BaLaAg10 [Pmmm] was studied in PBE, where its cell volume per atom equals 22.9 Å³ per atom. Mg [Im-3m] was studied in PBE, where its cell volume per atom equals 23.5 Å³ per atom. In the lab, Mg (P63/mmc) shows a volume of 23.24 Å³/atom (diffraction). AlGaSb2 [No. 8] was studied in PBE, where its cell volume per atom equals 23.9 Å³ per atom. boron nitride (BN) [No. 187] (+3% (0001) biaxial strain) was studied in rev-vdW-DF2, where its cell volume per atom equals 9.4 Å³ per atom. As measured, unstrained BN (F-43m) has a volume of 5.91 Å³/atom (diffraction).